DFT results

orthorhombic Ba2SiO4 by HSE06 -> volume 16 Å³/atom [experiment: volume = 15.84 Å³/atom (diffraction)]
Zn2InTaN4(112) slab in No. 121 by r2SCAN+rVV10 (remark: may be polar) -> surface energy 2.1 J/m2